{"formula": "rutile SnO2", "lab value": "highest zone-centre phonon 782 cm⁻¹ (rutile, single crystal, B2g, Raman active)", "xc": "PBE+SOC", "remark": "without LO-TO splitting", "top zone-centre optical mode [1/cm]": 707}
{"formula": "PtNiAl2", "sg": "Pmn21", "xc": "SevenNet-0 (machine-learned potential)", "volume [Å³/atom]": 14.0}
{"formula": "trigonal Ta2HfCN2", "sg": "P3m1, No. 156", "xc": "SevenNet-0 (machine-learned potential)", "Hill shear modulus [GPa]": 82.12, "Hill-averaged Young's modulus [GPa]": 225.8, "c11 [GPa]": 404.3, "c12 [GPa]": 240.4, "c13 [GPa]": 258.2, "c33 [GPa]": 384.1}
{"formula": "Ga4SeS3", "sg": "P3m1", "case": "-2.4% biaxial strain in the (0001) plane, other dimensions held", "xc": "PBE+D3(BJ)", "minimum optical phonon frequency ω_min at the Γ point (imaginary modes negative) [1/cm]": 24.18, "average electronic part of the relative permittivity": 7.008, "long-wavelength index of refraction (isotropic average)": 2.647}
{"formula": "monoclinic ordered GaP0.5As0.5", "sg": "Pm, No. 6", "case": "(010) biaxial strain, ε_∥ = +2.4%, ε_⊥ = 0", "xc": "PBE", "remark": "doubtful: the gap is so narrow that the bands may be inverted", "hole conductivity effective mass (directional harmonic mean) [m_0]": 0.056}
{"formula": "tetragonal ordered BaZr0.5Ti0.5O3", "sg": "P4/mmm, No. 123", "case": "under 8 GPa pressure", "xc": "PET-OMat-S+D3(BJ) (machine-learned potential)", "volume [Å³/atom]": 13.3}
{"formula": "trigonal Sn4VS9Se", "sg": "P3m1, No. 156", "case": "(0001) biaxial strain, ε_∥ = +2.4%, ε_⊥ = 0", "xc": "LDA", "electronic DOS in a window of about ±0.4 eV centered on the Fermi energy [states/eV per atom]": 0.229, "spin polarization near E_F [%]": 70.17, "highest spin moment of any atom [Bohr magnetons]": 1.194}
{"formula": "monoclinic Ga2ZnS4", "sg": "C2, No. 5", "xc": "PBE0", "theoretical bandgap [eV]": 4.24}
{"formula": "CoZnO2", "sg": "Cm", "xc": "PBEsol", "unit-cell edge length a [Å]": 11.87, "length of lattice vector b [Å]": 3.207, "c [Å]": 7.510, "ρ_calc [g cm⁻³]": 5.631, "average distance from each atom to its closest neighbor [Å]": 1.946, "β (conventional cell) [deg]": 104.6}
{"formula": "monoclinic Sc3InO6", "sg": "Cm, No. 8", "xc": "vdW-DF2", "volume [Å³/atom]": 13.3}
{"formula": "hexagonal MnTe", "lab value": "formation enthalpy -109.2 kJ/mol (hexagonal, 298 K)", "xc": "PBE", "remark": "not the ground state; doubtful", "enthalpy of formation [eV atom⁻¹]": -0.09}
{"formula": "GaAuSeTe", "case": "isolated sheet", "xc": "revPBE", "remark": "doubtful", "work function [eV]": 4.54}
{"formula": "monoclinic VNbTa2O10", "sg": "Pm, No. 6", "case": "-1.6% (001) biaxial strain", "xc": "r²SCAN", "theoretical direct gap E_g,dir [eV]": 1.907}
{"formula": "hexagonal Sn3Hf3N8", "sg": "P-6, No. 174", "case": "under 10 GPa pressure", "xc": "PET-OMAD-S (machine-learned potential)", "volume [Å³/atom]": 14.9}
{"formula": "Ir3Ge7", "sg": "Im-3m", "case": "-0.5% uniaxial strain along [001]", "xc": "r²SCAN", "electronic DOS in a window of about ±0.4 eV centered on the Fermi energy [states/eV per atom]": 0.161, "ΔE vs. the undeformed cell [meV/atom]": 0.350, "uniaxial tensile stress (negative in compression) [GPa]": -1.213}
{"formula": "trigonal ZrCaO3", "sg": "P3m1, No. 156", "case": "+2% (0001) biaxial strain", "lab value": "unstrained ZrCaO3 (Pnma): static permittivity 31 (commercial dielectric ceramic grade, microwave, about 4 GHz)", "xc": "LDA", "static k value": 19.7}
{"formula": "Pt3IrAl4", "sg": "R3", "case": "+1% uniaxial strain along [0001]", "xc": "r²SCAN+rVV10", "volume [Å³/atom]": 14.3}
{"formula": "Cd2ZnCl6", "case": "sheet, +3.6% biaxial strain in its plane", "xc": "LDA", "conduction band minimum below the vacuum level [eV]": 4.14}
{"formula": "Ru", "xc": "r²SCAN", "electronic DOS in a window of about ±0.2 eV centered on the Fermi energy [states/eV per atom]": 0.752, "⟨v_F⟩ [10⁵ m/s]": 7.151}
{"formula": "orthorhombic CoMnSi", "sg": "Pnma, No. 62", "lab value": "ordered moment 2.2 μB (for Mn, roughly, in the non-collinear state)", "xc": "LDA", "spin polarization near E_F [%]": 1.21, "highest spin moment of any atom [Bohr magnetons]": 1.971}
{"formula": "MgSr2TeO6", "sg": "Fm-3m", "case": "on the lattice of MgBa2TeO6", "xc": "PBE", "remark": "doubtful", "hole conductivity effective mass (directional harmonic mean) [m_0]": 1.201}
{"formula": "tetragonal ordered Ca0.5Sr0.5NbO3", "sg": "P4/mmm, No. 123", "xc": "PBE", "remark": "doubtful", "electronic DOS in a window of about ±0.2 eV centered on the Fermi energy [states/eV per atom]": 0.244}
{"formula": "cubic Ta2Zn2O7", "sg": "Fd-3m, No. 227", "xc": "MACE-MPA-0+D3(BJ) (machine-learned potential)", "enthalpy of formation [eV atom⁻¹]": -2.33}
{"formula": "Ta5C2N3", "sg": "R-3m", "xc": "PBE", "volume [Å³/atom]": 11.0}
{"formula": "hexagonal AlLuO3", "sg": "P63/mmc, No. 194", "lab value": "a = 3.614, c = 10.5 Å", "xc": "r²SCAN", "remark": "doubtful", "c [Å]": 11.49}
{"formula": "BaSrHf2O6", "sg": "Pmm2", "case": "+1% biaxial strain in the (100) plane", "xc": "r²SCAN", "remark": "doubtful", "volume [Å³/atom]": 14.5}
{"formula": "smithsonite (ZnCO3)", "sg": "R-3c, No. 167", "xc": "PBE0@PBE", "theoretical bandgap [eV]": 6.45}
{"formula": "4H-SiC", "sg": "P63mc", "case": "-0.8% uniaxial strain along [0001]", "lab value": "unstrained SiC (3C (zinc blende), F-43m): highest zone-centre phonon 797.5 cm⁻¹ (292 K, FTIR reflectance)", "xc": "Tersoff (force field)", "remark": "without LO-TO splitting", "top zone-centre optical mode [1/cm]": 989}
{"formula": "trigonal Zn2AuMn3", "sg": "P-3m1, No. 164", "xc": "LDA", "net spin moment [μ_B/atom]": 1.61}
{"formula": "trigonal Al3P2As", "sg": "P3m1, No. 156", "case": "+1.5% [0001] uniaxial strain", "xc": "MS2", "ΔE vs. the undeformed cell [meV/atom]": 2.298, "uniaxial tensile stress (negative in compression) [GPa]": 2.309}
{"formula": "tetragonal Ti2YKO6", "sg": "P4/mmm, No. 123", "case": "under 1.5 GPa pressure", "xc": "PBE", "unit-cell edge length a [Å]": 3.889, "c [Å]": 7.751, "ρ_calc [g cm⁻³]": 4.530, "average distance from each atom to its closest neighbor [Å]": 2.090, "shortest center-to-vertex distance in the Ti coordination polyhedron [Å]": 1.928, "longest Ti bond length in the first coordination shell [Å]": 1.960}
{"formula": "PbBe2Ge2", "sg": "P4/nmm", "case": "+1.5% uniaxial strain along [100]", "xc": "LDA", "remark": "doubtful: the k-mesh, or the interpolation on it, may be too coarse", "electronic DOS in a window of about ±0.2 eV centered on the Fermi energy [states/eV per atom]": 0.219}